Within DFT-PBE, the trigonal In2AlP2As (11-20) surface (space group #156) (10.4 Å thin film) is found to have an avg. NN distance rNN of 2.477 Å, a film thickness t from the outermost nuclear positions of 8.901 Å and a minimum nearest-neighbour distance of 2.332 Å.
Within MACE-MPA-0+D3(BJ) (machine-learned potential), cubic perovskite CaTiO3 is found to have a compression modulus of 187 GPa. Experimentally, CaTiO3 (orthorhombic perovskite, Pnma) has a bulk modulus of 170.9 GPa (single crystal, single-crystal XRD equation of state).
Ga substituting for Sn (next to 3 S and 3 Se) in a sheet of Sn3S2Se4 (1 in 9) was studied in DFT-PBE (remark: doubtful), where its net magnetic moment of the simulation cell (spin only) equals 0.500 μB and its highest spin moment of any atom equals 0.056 μB.
Within SevenNet-l3i5 (machine-learned potential), the monoclinic ZrO2 (0 1 0) surface (space group #14) (5.2 Å thin film) is found to have a surface energy σ of 1.97 J/m2. When ZrO2 (monoclinic, P21/c) is measured, the mean surface energy is 2.9 J/m² (surface enthalpy, hydrated surface, averaged over facets, calorimetry on nanoparticles).
B substituting for C (site 2 of 3) in SiGe5C6 (space group P31m) (1 in 18) was studied in AM05, where its computed width of the largest electronic gap close to EF equals 2.075 eV and its computed energy gap between occupied and unoccupied states equals 0.000 eV.
Within PBEsol+D3(BJ), SnSeTe (space group P3m1) is found to have an average DOS within approximately ±0.2 eV of the Fermi level of 0.511 states/eV per atom and a mean magnitude of the group velocity on the Fermi surface of 7.314 10⁵ m/s.
A (110) film of AlP (about 12 Å thick, with N for the outermost P) was studied in DFT-PBEsol, where its ionization potential (IP) equals 4.83 eV.
Within HSEsol, Al3InN4 (space group P-43m) is found to have a computed energy gap of 3.72 eV.
Within MACE-MPA-0 (machine-learned potential), triclinic ZrGeSi2N4O2 (space group #1) is found to have a ΔEf of -1.40 eV per atom.
Within DFT-r2SCAN, the (110) surface of Hf2ZrCN2 (space group I4mm) (9.1 Å film) is found to have a workfunction of 2.37 eV.
Within r2SCAN+SOC, the orthorhombic YGe3 (0 0 1) surface (space group #63) (9.7 Å thin film) (remark: doubtful) is found to have an average DOS within approximately ±0.2 eV of the Fermi level of 0.482 states/eV per atom.
orthorhombic Fe3Co2NiSn6 (space group #65) was studied in DFT-PBE, where its average nearest-neighbor distance around Ni (CN = 10) equals 2.642 Å.
Within DFT (LDA), substitutional Ge on the P site (Ge_P) in rhombohedral Al4PAsSb2 (space group #160) (1/4 substitution) is found to have a substitution energy of 1.49 eV.
The (11-20) face of cadmoselite (CdSe) (8.6 Å thin film) was studied in DFT-PBEsol, where its surface energy σ equals 0.30 J/m2.
the rutile VO2 (1 0 0) surface (space group #136) (4.6 Å thin film) was studied in DFT-PBE (remark: doubtful), where its average DOS within approximately ±0.2 eV of the Fermi level equals 0.970 states/eV per atom.
Within DFT-PBEsol, substitutional Sn on the Sc site (Sn_Sc) in h-ScN (1/16 substitution) is found to have a computed width of the largest electronic gap close to EF of 0.635 eV and a computed energy gap between occupied and unoccupied states of 0.000 eV. Experimentally, undoped ScN (Fm-3m) has a band gap of 0.9 eV.
the CuPt-ordered In0.5Al0.5P (11-20) surface (8.0 Å thin film) was studied in LAK (remark: doubtful: it includes the strain energy of another functional's geometry), where its surface energy σ equals 0.83 J/m2.
A neutral O interstitial in Pb4SnS2Se3 (space group C2/m) (30-atom cell) was studied in DFT-r2SCAN, where its maximum host-atom displacement equals 0.473 Å.
the rhombohedral GaAlO3 (11-20) surface (space group #160) (6.2 Å thin film) was studied in DFT-PBEsol, where its surface energy σ equals 1.50 J/m2.
Within DFT-PBE, substitutional Zr on the Hf site (Zr_Hf) in trigonal HfMoC (space group #156) (1/9 substitution) is found to have a cell parameter a of 3.137 Å, a lattice constant c of 5.009 Å, an average distance from the dopant site to its 3 nearest neighbors of 2.270 Å and a lattice volume change on a per-atom basis of 0.277 %.
Within DFT (LDA), hexagonal Ni6PGa2 (space group #189) is found to have a computed energy gap of 0.00 eV.
Substitutional Nb on the Zr site (Nb_Zr) (site 1 of 2) in monoclinic HfZr2TiSi4 (space group #6) (25% Nb-doped) was studied in DFT-PBE, where its average DOS within approximately ±0.4 eV of the Fermi level equals 0.377 states/eV per atom.
Within MACE-MPA-0 (machine-learned potential), monoclinic Hf5ZrN6 (space group #12) is found to have an isotropic shear modulus μ (Hill approximation) of 128.7 GPa, an E_Hill of 334.0 GPa and a νH of 0.298.
Within DFT-PBE, a neutral Pb vacancy in PbTiSb2 (space group R3m) (28-atom cell) is found to have a computed energy gap between occupied and unoccupied states of 0.000 eV.